Si$_4$N$_5$ (space group R$\bar{3}$)
functional: r2SCAN
calculated energy band gap: 3.31 eV

wurtzite zinc oxide (space group P6$_3$mc)
functional: HSE06
calculated energy band gap: 2.55 eV
experiment: band gap = 3.37 eV (powder, 10 K, photoluminescence)

RbSc$_3$Hf$_2$N$_6$ (space group P$\bar{3}$m1)
functional: r2SCAN
calculated energy band gap: 0.75 eV

Rb4Hf2ZrSn2O12 (space group P-3m1)
functional: r2SCAN
calculated energy band gap: 3.00 eV

Mg$_2$Be$_2$As$_2$Te (space group R$\bar{3}$m)
functional: HSE06+D3
calculated energy band gap: 1.30 eV

HfTa$_2$N$_4$ (space group Cmcm)
functional: r2SCAN
calculated energy band gap: 0.00 eV

ZnAl$_2$GeN$_4$ (space group I$\bar{4}$2m)
functional: HSE06
calculated energy band gap: 4.23 eV

YAl$_3$C$_3$ (space group R3m)
functional: HSE06
calculated energy band gap: 0.76 eV

Si$_3$C$_2$N$_6$ (space group R$\bar{3}$c)
functional: HSE06
calculated energy band gap: 2.99 eV

SrLa23V7O44(CO4) (space group Pm)
functional: HSE06
calculated energy band gap: 2.59 eV

LuMg$_2$O$_2$(BO$_3$) (space group Pbam)
functional: r2SCAN+rVV10
calculated energy band gap: 4.86 eV

LiSi$_2$BO$_6$ (space group I$\bar{4}$2d)
functional: r2SCAN
calculated energy band gap: 6.98 eV

CdGa$_2$SiAs$_4$ (space group I$\bar{4}$)
functional: G0W0 with spin-orbit coupling
calculated energy band gap: 0.95 eV

AgHBrF (space group Cmc2$_1$)
functional: r2SCAN+rVV10
calculated energy band gap: 2.07 eV

LuPaO$_4$ (space group R$\bar{3}$m)
functional: HSE06
calculated energy band gap: 4.97 eV

TlLuO$_2$ (space group R$\bar{3}$m)
functional: HSE06
calculated energy band gap: 1.93 eV

Ca$_{23}$InPaW$_7$O$_{48}$ (space group P1)
functional: r2SCANh
calculated energy band gap: 3.99 eV

InSiSe3 (space group R-3)
functional: r2SCAN+rVV10
calculated energy band gap: 1.26 eV

Sc$_6$Hf$_2$N$_7$ (space group P4$_3$32)
functional: r2SCAN
calculated energy band gap: 0.00 eV

molybdenum diselenide (MoSe$_2$) (space group P$\bar{6}$m2)
functional: HSE06+D3
calculated energy band gap: 1.67 eV
experiment: MoSe2 (P-6m2): optical gap = 1.63 eV (film, 1 layer, 8 K, photoluminescence)

BaMgSbF (space group P4/nmm)
functional: HSE06 with spin-orbit coupling
calculated energy band gap: 1.53 eV

Ba7Sr6Hg(O2)14 (space group P-1)
functional: HSE06
calculated energy band gap: 3.15 eV

Ba$_{16}$AcSn$_{15}$O$_{47}$F (space group P1)
functional: B3LYP
calculated energy band gap: 2.78 eV

NaLi$_3$TiTeSe$_3$ (space group P2$_1$2$_1$2$_1$)
functional: HSE06
calculated energy band gap: 2.68 eV

Co6GeB2 (space group Immm)
functional: r2SCAN
calculated energy band gap: 0.00 eV

Lu$_{17}$Ga$_{18}$ZrO$_{53}$N (space group P3m1)
functional: r2SCAN
calculated energy band gap: 2.42 eV

Th$_3$Co$_{11}$B$_4$ (space group P6/mmm)
functional: r2SCAN
calculated energy band gap: 0.00 eV

PtAg$_2$ (space group Immm)
functional: r2SCAN
calculated energy band gap: 0.00 eV

Ir$_{32}$ZnAl$_{31}$ (space group Im$\bar{3}$m)
functional: r2SCAN
calculated energy band gap: 0.00 eV

ordered NaSn$_{1.5}$Ge$_{0.5}$As$_2$ (space group R3m)
functional: HSE06
calculated energy band gap: 0.00 eV

BaPbS$_2$ (space group P2$_1$/c)
functional: r2SCAN+rVV10
calculated energy band gap: 1.83 eV

Pb$_2$PoO$_6$ (space group P$\bar{3}$1m)
functional: HSE06
calculated energy band gap: 1.73 eV